Computed values

Compound, Symmetry, Case, Method, Remark, Highest zone-center phonon [cm⁻¹], experimental value
HgSb₂Se₂Cl₂, No. 12, "+2.4% biaxial strain in the (001) plane, other dimensions held", PBEsol, without LO-TO splitting, 204, -
InGeSb, No. 166, -, PBEsol, without LO-TO splitting, 219, -
L12 Fe₃Ge, -, +1.6% biaxial strain in the (001) plane, SevenNet-l3i5 (machine-learned potential), without LO-TO splitting, 201, -
YTiC, No. 129, on the lattice of YTiO, PBEsol, without LO-TO splitting, 728, -
TaTiMo₁₀, No. 2, -, r2SCAN, without LO-TO splitting, 287, -
CdHgZnSe₃, No. 44, -, PET-OMAD-S (machine-learned potential), without LO-TO splitting, 201, -
TiAg2In, P2/m, -, r2SCAN, without LO-TO splitting, 215, -
Al₂Se₅, No. 12, -1% uniaxial strain along [010], rVV10, without LO-TO splitting, 428, -
Cu₂TeBr₆, No. 148, -, HSE06+D3, without LO-TO splitting, 192, -
orthorhombic copper germanate, -, -, r2SCAN+rVV10, not the ground state; without LO-TO splitting, 862, "highest zone-centre phonon = 880 cm⁻¹ (orthorhombic, powder, 300 K, FT-Raman spectroscopy)"
Ga3P2As, I-4m2, -, PET-OMat-S (machine-learned potential), without LO-TO splitting, 352, -
KIrTe₂, No. 164, -, r2SCAN+D3(BJ)-ATM, without LO-TO splitting, 183, -